Computed values

1. In₂CO (P-6m2): SevenNet-l3i5 (machine-learned potential) atomic volume 15.8 Å^3/atom
2. ordered Si₀.₅Ge₀.₅ (R3m), -0.5% biaxial strain in the (0001) plane: DFT-PBE atomic volume 21.9 Å^3/atom
3. MgZnO2 (R-3m): CHGNet 0.3.0 (machine-learned potential) atomic volume 9.9 Å^3/atom
4. Cd₂SbVAs₄ (Pmm2): PET-OMAD-S+D3(BJ) (machine-learned potential) atomic volume 25.2 Å^3/atom
5. WRu₃O₈ (Pmmm), -0.5% biaxial strain in the (001) plane: DFT (LDA) atomic volume 10.3 Å^3/atom
6. BaPbNb2O6 (P4mm): DFT-PBEsol atomic volume 13.4 Å^3/atom
7. Ga₄PAsSb₂ (P1), Cm order with 46% unlike pairs: DFT-PBE atomic volume 26.1 Å^3/atom
8. Sn2GeSi (R3m), at 1.5 GPa: PET-OMAD-S (machine-learned potential) atomic volume 26.9 Å^3/atom
9. Si₂CGe (P3m1), -0.75% uniaxial strain along [0001]: DFT-r2SCAN atomic volume 15.2 Å^3/atom
10. Li₂AuSn (F-43m): DFT-r2SCAN atomic volume 17.1 Å^3/atom; vs measured: volume 16.68 Å³/atom (diffraction)
11. TiSiO4 (P-421m): MACE-MPA-0 (machine-learned potential) atomic volume 9.2 Å^3/atom
12. HoNi₃Ga₇ (R-3c): DFT-PBE atomic volume 15.8 Å^3/atom